Calculated properties

Crystal & Space group & Case & measured & Functional & Remark & Result \\
\hline
Y3InAlN5 & Imm2 & - & - & hybrid DFT (HSE06) & - & computed band gap Eg 1.98 eV \\
MoP & P-6m2 & Se_P, biaxial ε∥ = -0.8% on (0001), 25% Se & - & DFT (PBEsol) & doubtful: the average over energy may be far from the value at the Fermi level itself, and can even change the other way & density of states within about 0.4 eV of the Fermi energy 0.404 states/eV per atom \\
HfSSe & P2_1/m & freestanding sheet, 2-layer slab & - & DFT (r2SCAN) & - & computed lowest direct bandgap 1.046 eV \\
(0001)-oriented Bi2O3 surface & R-3c & film thickness 9.2 Å & - & MACE-MPA-0 (machine-learned potential) & - & specific surface energy 0.31 J/m² \\
nitratine (NaNO3) & R-3c & N_i^0, 30-site supercell & - & DFT (PBEsol) & - & total magnetic moment per cell 1 Bohr magnetons; largest local magnetic moment (spin contribution) 0.277 Bohr magnetons \\
Al6As4SbP & Cm & (010) surface, 12.3 Å film & - & DFT (PBE) & - & specific surface energy 0.71 J/m² \\
PbSi2N4 & I-42d & Ga_Pb, 1 in every 4 substituted & - & mBJ & - & largest local magnetic moment (spin contribution) 0.078 Bohr magnetons \\
MoGeSi & Cmcm & W_Mo, 8.33% W substitution & - & DFT (PBE) & - & lattice constant a 4.642 Å; b-axis lattice constant 8.074 Å; c-axis lattice parameter 4.635 Å; mean distance between the dopant and its 10 nearest neighbours 2.681 Å; atomic volume change ΔΩ/Ω0 0.044 % \\
Ge2Si & C2/m & Ge_Si^0 (next to 2 Ge and 2 Si), Si-rich limit, 36-atom supercell & - & DFT (PBE) & - & defect formation energy -0.05 eV \\
ZrHfO4 & P21/m & (010) surface, 6.9 Å film & - & DFT (PBEsol) & - & specific surface energy 1.39 J/m² \\
ThFe2CSi & Cmcm & (100) surface, 3.9 Å film & - & DFT (PBEsol) & - & specific surface energy 2.34 J/m² \\
CuPt-ordered In2PAs & R3m & (11-20) surface, 6.3 Å film & - & revPBE & doubtful: it includes the strain energy of another functional's geometry & specific surface energy 0.44 J/m² \\
(10-10)-oriented W2MoN3 surface & P-62m & film thickness 8.6 Å & - & DFT (PBE) & doubtful & density of states within about 0.2 eV of the Fermi energy 0.609 states/eV per atom \\
(100)-oriented TiWO5 surface & Pmn2_1 & film thickness 5.7 Å & - & revPBE & - & ionization potential (IP) 6.82 eV \\
InAlAs2 & R3m & Sn substituting for As (next to 1 Al and 3 In), 12.5% Sn & - & DFT (r2SCAN) & - & lattice constant a 4.166 Å; c-axis lattice parameter 21.01 Å; mean distance between the dopant and its 4 nearest neighbours 2.674 Å; atomic volume change ΔΩ/Ω0 2.975 % \\
(010)-oriented m-LaNbO4 surface & - & film thickness 17.1 Å & - & DFT (PBE) & doubtful: it includes the strain energy of another functional's geometry & specific surface energy 0.88 J/m² \\
(11-20)-oriented CdBe4S3Se2 surface & R3m & film thickness 3.6 Å & - & DFT (r2SCAN) & - & computed lowest direct bandgap 3.661 eV \\
Ti2HfMoC4 & P2/m & Hf_Mo^0, 32-site supercell & - & DFT (PBEsol) & - & density of states within about 0.4 eV of the Fermi energy 0.319 states/eV per atom \\
open-framework Si (Si24) & - & V_Si^0 (site 3 of 3), relative to the pure elements, supercell of 60 atoms & - & DFT (PBE) & doubtful: it includes the strain energy of another functional's geometry & defect formation energy 2.97 eV \\
Pb2SeTe & R-3m & V_Pb^0, relative to the pure elements, supercell of 28 atoms & - & vdW-DF-cx & doubtful & defect formation energy 2.15 eV \\
Rb2SnO2 & P2_12_12_1 & - & - & B3LYP & - & computed largest Eg near the Fermi energy 3.592 eV; computed HOMO-LUMO gap 3.592 eV \\
CoNi2S4 & I41/amd & neutral C interstitial, 28-atom cell & - & DFT (r2SCAN) & - & density of states within about 0.4 eV of the Fermi energy 0.516 states/eV per atom \\
MoCo & P4/mmm & - & - & DFT (r2SCAN) & doubtful: it includes the strain energy of another functional's geometry & ΔHf 0.17 eV per atom \\
(010)-oriented GeSe2O6 surface & P2_1/c & film thickness 7.0 Å & bulk GeSe2O6 (P21/c): band gap = 5.27 eV (powder, optical diffuse reflectance) & DFT (PBE) & - & computed lowest direct bandgap 3.272 eV \\
ScZrRu3Ni3 & P-4m2 & - & - & MS2 & - & density of states within about 0.4 eV of the Fermi energy 0.916 states/eV per atom \\
TaMoS4 & - & Ta_Mo^0 in a sheet, 36-site supercell & - & DFT (r2SCAN) & - & thickness between the outermost atoms 3.132 Å; average displacement of first-nearest-neighbor atoms away from the defect site 0.030 Å; maximum change in position of a host atom 0.090 Å \\
CaIrO3 & Cmcm & - & a = 3.147, b = 9.863, c = 7.299 Å (post-perovskite, Cmcm setting, quoted from earlier work, on the paper's own axes) & DFT (r2SCAN) & - & lattice constant a 3.171 Å; b-axis lattice constant 9.771 Å; c-axis lattice parameter 7.301 Å \\
(010)-oriented TiO2 surface & Pnma & film thickness 5.7 Å & TiO2 (anatase, I41/amd): ionisation energy = 7.3 eV (valence band maximum relative to vacuum) & hybrid DFT (HSE06) & - & ionization potential (IP) 8.92 eV \\
BiSbTe3 & R3m & freestanding sheet, 3-layer slab & - & hybrid DFT (HSE06) & doubtful & conduction band minimum below the vacuum level 4.43 eV \\
VSSe & P3m1 & freestanding sheet, layer number N = 1 & - & DFT (LDA) & doubtful: it includes the strain energy of another functional's geometry & ΔHf -0.87 eV per atom \\
(11-20)-oriented Sn3SeTe2 surface & P-3m1 & film thickness 4.5 Å & - & DFT (PBE) & - & mean distance to the closest neighbouring atom 2.875 Å; distance between the top and bottom atomic planes of the slab 2.183 Å; min. internuclear distance 2.772 Å \\
Cd3Hg2SeTe4 & I-4m2 & - & - & DFT (PBE) & - & C44 18.64 GPa; ν_VRH 0.338; longitudinal wave speed cL in a polycrystal 2.936 km s⁻¹; transverse sound velocity vt of the polycrystalline aggregate 1.453 km s⁻¹; θD from elastic constants 148.3 K \\